Within PBEsol, at 300 K with vibrations, Fe4ZnB4 (P-4m2) is found to have a V(300 K) from PBEsol including phonons of 8.48 A^3/atom. orthorhombic molybdenum manganese boride (MoMnB2) (Amm2) was studied in PBEsol, at 300 K with vibrations, where its V(300 K) from PBEsol including phonons equals 9.33 A^3/atom. tetragonal osmium beryllium germanide (OsBeGe) (I4mm) was studied in PBEsol, at 300 K with vibrations, where its V(300 K) from PBEsol including phonons equals 12.13 A^3/atom. Within PBEsol, at 300 K with vibrations, Sr2TiTaO6 (I4/m) is found to have a V(300 K) from PBEsol including phonons of 12.52 A^3/atom. Within PBEsol, at 300 K with vibrations, YPt4Ge12 (Im-3) is found to have a V(300 K) from PBEsol including phonons of 18.92 A^3/atom. Within PBEsol, at 300 K with vibrations, trigonal intermetallic BaPbSn (P3m1) is found to have a V(300 K) from PBEsol including phonons of 35.95 A^3/atom. Within PBEsol, at 300 K with vibrations, cubic intermetallic LaTh (Fd-3m) is found to have a V(300 K) from PBEsol including phonons of 31.82 A^3/atom. Within PBEsol, at 300 K with vibrations, cubic calcium rhodium thallium phosphide (Ca4Rh6TlP6) (Im-3m) is found to have a V(300 K) from PBEsol including phonons of 17.23 A^3/atom. Within PBEsol, at 300 K with vibrations, tetragonal intermetallic Y2Au2Sn (P42/mnm) is found to have a V(300 K) from PBEsol including phonons of 22.91 A^3/atom. Within PBEsol, at 300 K with vibrations, ThPaC2 (R-3m) is found to have a V(300 K) from PBEsol including phonons of 17.27 A^3/atom. trigonal MgTi2CN2 (P-3m1) was studied in PBEsol, at 300 K with vibrations, where its V(300 K) from PBEsol including phonons equals 9.89 A^3/atom. Mo3P5 (P-6m2) was studied in PBEsol, at 300 K with vibrations, where its V(300 K) from PBEsol including phonons equals 15.58 A^3/atom. When LaFe4P12 (Im-3) is measured, the volume is 14.13 Å³/atom (diffraction). Within PBEsol, at 300 K with vibrations, filled skutterudite LaFe4P12 is found to have a V(300 K) from PBEsol including phonons of 13.76 A^3/atom. Within PBEsol, at 300 K with vibrations, TbPdP (P63/mmc) is found to have a V(300 K) from PBEsol including phonons of 18.52 A^3/atom. Within PBEsol, at 300 K with vibrations, tetragonal intermetallic PaOs2 (I-42d) is found to have a V(300 K) from PBEsol including phonons of 17.60 A^3/atom. orthorhombic sodium barium osmium phosphide (NaBaOs4P4) (Cmmm) was studied in PBEsol, at 300 K with vibrations, where its V(300 K) from PBEsol including phonons equals 19.08 A^3/atom. orthorhombic hafnium aluminum nitride (Hf3AlN) (Cmcm) was studied in PBEsol, at 300 K with vibrations, where its V(300 K) from PBEsol including phonons equals 16.48 A^3/atom. orthorhombic molybdenum osmium boride (Mo2OsB2) (Pnnm) was studied in PBEsol, at 300 K with vibrations, where its V(300 K) from PBEsol including phonons equals 11.05 A^3/atom. La7Lu (P-6m2) was studied in PBEsol, at 300 K with vibrations, where its V(300 K) from PBEsol including phonons equals 33.27 A^3/atom. tetragonal terbium zinc antimonide (Tb2ZnSb4) (P-4m2) was studied in PBEsol, at 300 K with vibrations, where its V(300 K) from PBEsol including phonons equals 25.58 A^3/atom. Li2CuZn3 (P-3m1) was studied in PBEsol, at 300 K with vibrations, where its V(300 K) from PBEsol including phonons equals 13.16 A^3/atom. Measurements on Mg2Rh5GeB2 (P4/mbm) find a volume of 12.61 Å³/atom (diffraction). Within PBEsol, at 300 K with vibrations, tetragonal Mg2Rh5GeB2 (P4/mbm) is found to have a V(300 K) from PBEsol including phonons of 12.67 A^3/atom. Within PBEsol, at 300 K with vibrations, BaTb2MgO5 (Immm) is found to have a V(300 K) from PBEsol including phonons of 13.87 A^3/atom. Within PBEsol, at 300 K with vibrations, orthorhombic erbium copper phosphide (ErCuP2) (Pnma) is found to have a V(300 K) from PBEsol including phonons of 16.17 A^3/atom.